With r2SCAN+U, we obtain for CsMnVO4 [R-3m] an energy of the lowest non-ferromagnetic order relative to the ferromagnetic state of -19 meV per magnetic atom.
Calculations on TaPt2 [I4/mmm] with DFT (r2SCAN) yield a ΔE vs. competing phases of -61 meV/atom and a total DOS at the Fermi energy of 0.38 per eV per atom.
With r2SCANh, we obtain for ZnBeGe2N4 [Amm2] a theoretical minimum vertical gap between the valence and conduction bands of 3.01 eV and a mass per unit volume of 5.60 g cm⁻³.
Experimentally, V5Si3 (I4/mcm) has a volume of 13.21 Å³/atom (diffraction). With DFT (r2SCAN), we obtain for D8m V5Si3 a V/N of 13 Å³ per atom.